Task: estimate the DFT-PBEsol result for Ga2AlAs3 (space group C222_1) (remark: without LO-TO splitting).
Answer: ω_max(Γ) 360 cm⁻¹

Measurements on BiVO4 (C2/c) find a highest zone-centre phonon of 831 cm⁻¹ (295 K, Raman scattering).
Q: What does DFT-HSE06 give for tetragonal scheelite bismuth vanadate (space group I4_1/a) (remark: without LO-TO splitting)?
A: The ω_max(Γ) is 858 cm⁻¹.

Task: estimate the DFT-PBEsol result for CsNaLiTaS4 (space group I-4) (remark: without LO-TO splitting).
Answer: ω_max(Γ) 430 cm⁻¹

Task: estimate the SG4 result for MgAg2SiTe4 (space group I-42m) (remark: without LO-TO splitting).
Answer: ω_max(Γ) 352 cm⁻¹

Task: estimate the DFT-PBEsol result for Heusler TiPd2Sn (space group Fm-3m) (remark: without LO-TO splitting).
Answer: ω_max(Γ) 180 cm⁻¹

Q: What does r²SCAN+D3(BJ)-ATM give for aluminum phosphide (space group P4_2/mnm) (remark: without LO-TO splitting)?
A: The ω_max(Γ) is 473 cm⁻¹.

Q: What does DFT-HSE06 give for HfTiMnNi (space group P4mm) (on the lattice of HfTiMnRh) (remark: without LO-TO splitting)?
A: The ω_max(Γ) is 300 cm⁻¹.

Q: What does rVV10 give for Zr2SSeTe2 (space group P3m1) (+0.5% uniaxial strain along [11-20]) (remark: without LO-TO splitting)?
A: The ω_max(Γ) is 272 cm⁻¹.

Task: estimate the DFT-HSE06 result for Pb5Te3SSe (space group Cm) (remark: without LO-TO splitting).
Answer: ω_max(Γ) 172 cm⁻¹

Q: What does DFT-r2SCAN give for SrSnS2 (space group R-3m) (on the lattice of SrPbS2) (remark: without LO-TO splitting)?
A: The ω_max(Γ) is 235 cm⁻¹.

Q: What does DFT (LDA) give for Ga2SbSe (space group P4/mmm) (remark: without LO-TO splitting)?
A: The ω_max(Γ) is 197 cm⁻¹.

As measured, unstrained GaN (F-43m) has a highest zone-centre phonon of 552 cm⁻¹.
Q: What does DFT (LDA) give for rock-salt GaN (space group Fm-3m) (-3% biaxial strain in the (111) plane) (remark: doubtful: the pseudopotential, basis or grid may have caused an error; without LO-TO splitting)?
A: The ω_max(Γ) is 382 cm⁻¹.

Q: What does DFT-PBEsol give for LaAgSSe (space group R-3m) (remark: without LO-TO splitting)?
A: The ω_max(Γ) is 272 cm⁻¹.

Q: What does SevenNet-l3i5 (machine-learned potential) give for Al6GaP4As3 (space group R3m) (remark: without LO-TO splitting)?
A: The ω_max(Γ) is 420 cm⁻¹.

Task: estimate the DFT-PBEsol result for GaAl3AsSb3 (space group Amm2) (remark: without LO-TO splitting).
Answer: ω_max(Γ) 344 cm⁻¹

Q: What does DFT-PBEsol give for Tl2SnCd2Te4 (space group C2/m) (on the lattice of Tl2SnZn2Te4) (remark: without LO-TO splitting)?
A: The ω_max(Γ) is 158 cm⁻¹.

Task: estimate the SevenNet-0 (machine-learned potential) result for Tl2PtIBr5 (space group I4mm) (remark: without LO-TO splitting).
Answer: ω_max(Γ) 191 cm⁻¹

Q: What does MACE-MPA-0 (machine-learned potential) give for Mg4SnGeO8 (space group P3m1) (remark: without LO-TO splitting)?
A: The ω_max(Γ) is 709 cm⁻¹.

Q: What does r²SCAN+D3(BJ) give for 2H-niobium diselenide (+4.5% biaxial strain in the (0001) plane) (remark: without LO-TO splitting)?
A: The ω_max(Γ) is 262 cm⁻¹.

Q: What does DFT-PBEsol give for K2CaGeO4 (space group I-4) (remark: without LO-TO splitting)?
A: The ω_max(Γ) is 727 cm⁻¹.

Q: What does DFT-PBEsol give for BeZnSe2 (space group P3m1) (-3% uniaxial strain along [0001]) (remark: without LO-TO splitting)?
A: The ω_max(Γ) is 526 cm⁻¹.

Q: What does MACE-MPA-0 (machine-learned potential) give for Sr2Cu2CdO2Se2 (space group I4/mmm) (on the lattice of Sr2Cu2ZnO2Se2) (remark: without LO-TO splitting)?
A: The ω_max(Γ) is 750 cm⁻¹.

Task: estimate the PET-OMAD-S (machine-learned potential) result for Ti5Al2 (space group C2/m) (at 12 GPa) (remark: without LO-TO splitting).
Answer: ω_max(Γ) 372 cm⁻¹

Q: What does PET-MAD-S 1.6 (machine-learned potential) give for Sn5GeSi3C (space group Cm) (at 1 GPa) (remark: without LO-TO splitting)?
A: The ω_max(Γ) is 568 cm⁻¹.